Simulation summary

beta-Be | PET-OMAD-S (machine-learned potential) | Voigt–Reuss–Hill shear modulus: 49.48 GPa | VRH Young's modulus: 130.0 GPa | energy relative to hcp: 87.91 meV atom⁻¹ | Poisson's ratio (Hill): 0.314; vs experiment: Be (P63/mmc): shear modulus 150 GPa (polycrystal), Poisson's ratio 0.032 (polycrystal, 295 K); Be (hcp, P63/mmc): Young's modulus 303 GPa